{"compound": "La₂ZrTiSb₂", "space_group": "P4̄m2", "method": "DFT-r2SCAN", "volume per atom [Å3/atom]": 27.4}
{"compound": "Cs₂BaSrBi₂", "space_group": "P2₁/m", "method": "r²SCAN+rVV10", "volume per atom [Å3/atom]": 47.4}
{"compound": "RbGe3AsS5", "space_group": "Cc", "method": "r²SCAN+rVV10", "volume per atom [Å3/atom]": 24.8}
{"compound": "LaBe₂H₇", "space_group": "Pc", "method": "DFT-r2SCAN", "volume per atom [Å3/atom]": 9.1}
{"compound": "Nb₃Co₂Ga", "space_group": "Fd3̄m", "method": "DFT-r2SCAN", "volume per atom [Å3/atom]": 14.9}
{"compound": "Mg₂Pd₂Sn", "space_group": "P3̄m1", "method": "DFT-r2SCAN", "volume per atom [Å3/atom]": 19.2}
{"compound": "Ca4MnO5", "space_group": "P2/m", "method": "r²SCAN+U", "volume per atom [Å3/atom]": 13.3}
{"compound": "Li₃CrV₂O₆", "space_group": "C2/m", "method": "r²SCAN+U", "volume per atom [Å3/atom]": 8.9}
{"compound": "MgZr₃Cu₄", "space_group": "R3̄m", "method": "DFT-PBE", "volume per atom [Å3/atom]": 17.1}
{"compound": "PtSnBr₆", "space_group": "R3", "method": "r²SCAN+rVV10", "volume per atom [Å3/atom]": 30.5}
{"compound": "Ti₅MoSb₂", "space_group": "P4̄m2", "method": "DFT-r2SCAN", "volume per atom [Å3/atom]": 17.4}
{"compound": "LiCu₂PS₄", "space_group": "I4̄2m", "method": "DFT-HSE06", "volume per atom [Å3/atom]": 18.2}
{"compound": "CrBeB", "space_group": "P6̄2m", "method": "DFT-PBE", "volume per atom [Å3/atom]": 8.0}
{"compound": "MgCu", "space_group": "Pm-3m", "method": "r²SCAN+rVV10", "volume per atom [Å3/atom]": 15.0}
{"compound": "NiInF₆", "space_group": "C2", "method": "r²SCAN+U", "volume per atom [Å3/atom]": 12.0}
{"compound": "FePO₄ (iron phosphate)", "space_group": "C222", "method": "DFT-r2SCAN", "volume per atom [Å3/atom]": 25.1, "expt.": "FePO4 (P3121): volume = 13.94 Å³/atom (diffraction)"}
{"compound": "KLaF₄ (potassium lanthanum fluoride)", "space_group": "P3", "system": "without spin polarization", "method": "DFT-PBE", "volume per atom [Å3/atom]": 16.1}
{"compound": "Y₂Hf₅O₁₃", "space_group": "P1", "method": "DFT-PBE", "volume per atom [Å3/atom]": 12.2}
{"compound": "Co₂CrAsO₆", "space_group": "R3", "method": "r²SCAN+U", "volume per atom [Å3/atom]": 9.7}
{"compound": "CsSiBO₄", "space_group": "Pna2₁", "method": "r²SCAN0", "volume per atom [Å3/atom]": 13.2}
{"compound": "NaLuTe₂", "space_group": "R3̄m", "method": "DFT-PBE", "volume per atom [Å3/atom]": 31.1}
{"compound": "alpha-lead tin fluoride", "method": "optB86b-vdW", "volume per atom [Å3/atom]": 16.2}
{"compound": "LiTl₃F₆", "space_group": "Fm3̄m", "method": "DFT-r2SCAN", "volume per atom [Å3/atom]": 15.3}
{"compound": "Fe₂WO₆", "space_group": "Fdd2", "method": "r²SCAN+U", "volume per atom [Å3/atom]": 11.5, "expt.": "Fe2WO6 (Pbcn): volume = 10.59 Å³/atom (diffraction)"}